formula & symmetry & case & theory & remark & result & measured \\
\hline
Mn₂PrGe₂ & #139 & - & DFT (r2SCAN) & 4f moments left out & magnetic moment per atom 0.00 μB/atom & saturation moment per atom 1.18 μB (single crystal, 0 K, magnetization) \\
ErPdSb & F-43m & - & DFT (r2SCAN) & - & λ (r2SCAN, 0.05 holes/atom) 0.107; logarithmic average frequency of the Eliashberg function α²F(ω) from r2SCAN with 0.05 doped holes per atom 14.3 meV; r2SCAN superconducting transition temperature from anisotropic theory with 0.05 holes per atom 0.0 K; r2SCAN-calculated critical temperature for superconductivity at a hole doping level of 0.05 per atom 0.0 K & - \\
dolomite calcium magnesium dicarbonate & #148 & - & DFT (r2SCAN) & - & bulk elastic modulus 99 GPa & bulk modulus 94 GPa (single crystal, single-crystal X-ray compression) \\
MnLiN₂ & #122 & - & r²SCAN+DMFT at 600 K with a fixed double counting, paramagnetic, with an assumed rate for phonons & - & ρ(T = 600 K) calculated within DMFT 141 μΩ·cm & - \\
AlN & F-43m & (110) surface & r²SCAN+rVV10 & - & E_surf 2.72 J m⁻² & - \\
CaAl4O7 & C2/c & wavelength: 193, thickness: 2000, diameter: 80, bias: 5, gap: HSE06, bands: semilocal, hole mobility: 1.5 & a device simulation on DFT inputs & with an input set by hand & μp in the photodiode 1.5 cm2/V·s & - \\
Cu₆LuNaO₈ & #200 & - & r²SCAN+U & - & modulus of rigidity (G) 56 GPa; E-modulus 151 GPa & - \\
Hg₂Li & #139 & - & DFT (r2SCAN) & - & modulus of rigidity (G) 12 GPa; E-modulus 33 GPa & - \\
MgAl2GeN4 & Pmn21 & - & hybrid DFT (HSE06) & - & magnetic moment per atom 0.00 μB/atom & - \\
LaTlTe₄ & #125 & - & r²SCAN+rVV10 & - & magnetic moment per atom 0.00 μB/atom & - \\
UNiSe₃ & #62 & - & DFT (r2SCAN) & - & spectral width of the hyperbolic region 0.00 eV; chroma 8; L* 67.2; CIELAB a* 0.00; CIELAB b* 8; α_sol (flat surface) 60 % & - \\
Pt₄PdSb₂ & #123 & - & r²SCAN+rVV10 & - & bulk elastic modulus 190 GPa & - \\